Simulation summary

Within PBE, tetragonal Ba1 O6 Pb1 Sn1 Ti1 in I-4 (remark: doubtful: it includes the strain energy of another functional's geometry) is found to have a heat of formation of -2.17 eV per atom.
BAl5As6 in Pmm2 was studied in SevenNet-0 (machine-learned potential), where its heat of formation equals -0.33 eV per atom.
Within PBEsol, a 2D slab of Hf1 Nb1 Se2 Te2 is found to have a heat of formation of -0.79 eV per atom.
tetragonal Ca3 Cl2 Ga2 O5 in I4/mmm was studied in LDA, where its heat of formation equals -2.80 eV per atom.
tetragonal C3 Ge1 Pb4 in P-4m2 was studied in PBE (remark: doubtful: it includes the strain energy of another functional's geometry), where its heat of formation equals 1.20 eV per atom.
LuMg3 in Pm-3m was studied in SevenNet-0 (machine-learned potential), where its heat of formation equals -0.01 eV per atom.
monoclinic O4 Si1 Sn1 in C2 was studied in SevenNet-0+D3(BJ) (machine-learned potential), where its heat of formation equals -2.09 eV per atom.
Within PET-OMat-S (machine-learned potential), trigonal Hg1 Mg2 S2 Se1 in P3m1 is found to have a heat of formation of -0.92 eV per atom.
cubic cesium lead iodide (CsPbI3) in Pm-3m was studied in LDA+SOC (remark: doubtful: it includes the strain energy of another functional's geometry), where its heat of formation equals -1.24 eV per atom. When CsPbI3 (Pnma) is measured, the formation enthalpy is -538.9 kJ/mol (solution calorimetry in DMSO).
Within PBE, orthorhombic Mg1 O10 Sn4 Zn1 in Amm2 is found to have a heat of formation of -1.68 eV per atom.
Within PBE, orthorhombic indium vanadate (InVO4) in Cmmm is found to have a heat of formation of -1.86 eV per atom.
orthorhombic Bi2 Ge1 Se1 Te3 in Imm2 was studied in WC (remark: doubtful: it includes the strain energy of another functional's geometry), where its heat of formation equals -0.07 eV per atom.
Within PBE+U, Pr2MnRhO6 in P21/c is found to have a heat of formation of -2.71 eV per atom.
HfTiSi4 in P2/c was studied in PBE, where its heat of formation equals -0.52 eV per atom.
Within PBEsol, Ga4PAsSb2 in P3m1 is found to have a heat of formation of -0.17 eV per atom.
orthorhombic Si4 Ti1 W1 in F222 was studied in SCAN (remark: doubtful: it includes the strain energy of another functional's geometry), where its heat of formation equals -0.36 eV per atom.
tetragonal C1 O4 Si1 in P4/nbm was studied in PBE, where its heat of formation equals -0.86 eV per atom.
Within PET-OMAD-S (machine-learned potential), TaWMoN3 in P3m1 is found to have a heat of formation of -0.73 eV per atom.
Within PET-MAD-S 1.6 (machine-learned potential), tetragonal niobium pentabromide (NbBr5) in I4/m (remark: doubtful: it includes the strain energy of another functional's geometry) is found to have a heat of formation of -1.07 eV per atom. In the lab, NbBr5 (phase not stated) shows a formation enthalpy of -131.53 kcal/mol (298 K).
Within LDA, triclinic Ag1 S1 Sc1 Te1 in P1 (remark: doubtful: it includes the strain energy of another functional's geometry) is found to have a heat of formation of -0.84 eV per atom.
V2WMoS8 in P-6m2 was studied in r2SCAN (remark: doubtful: it includes the strain energy of another functional's geometry), where its heat of formation equals -1.01 eV per atom.
Li3In2Bi2 in C2/m was studied in PET-MAD-S 1.6 (machine-learned potential), where its heat of formation equals -0.22 eV per atom.
Within MACE-MPA-0 (machine-learned potential), orthorhombic Ba1 Ca1 O6 Zr2 in Cmcm is found to have a heat of formation of -3.35 eV per atom.
Within r2SCAN, Pt2NCl in P-4m2 is found to have a heat of formation of 0.26 eV per atom.
Within PBE, Pb2HgSe3 in Immm is found to have a heat of formation of -0.37 eV per atom.
Within PET-OMAD-S (machine-learned potential), monoclinic Hf1 Mo1 Se2 Te2 in P2/m (remark: doubtful: it includes the strain energy of another functional's geometry) is found to have a heat of formation of -0.61 eV per atom.
rock-salt indium phosphide in Fm-3m was studied in revTPSS, where its heat of formation equals -0.01 eV per atom. Experimentally, InP (sphalerite, F-43m) has a formation enthalpy of -22 kcal/mol (298 K).
Within PBE, tetragonal As2 O1 Sr4 in I4/mmm is found to have a heat of formation of -1.61 eV per atom.
Within MACE-MPA-0 (machine-learned potential), hexagonal Co1 In3 Lu2 in P63/mmc is found to have a heat of formation of -0.23 eV per atom.
Within LDA, trigonal C3 Hf1 Nb1 Ta1 in P3m1 is found to have a heat of formation of -0.81 eV per atom.
Within PET-OMat-S (machine-learned potential), hexagonal I1 Sb1 W1 in P-6m2 (remark: doubtful: it includes the strain energy of another functional's geometry) is found to have a heat of formation of 0.60 eV per atom.
BaTaO3 in Pm-3m was studied in LDA, where its heat of formation equals -3.29 eV per atom.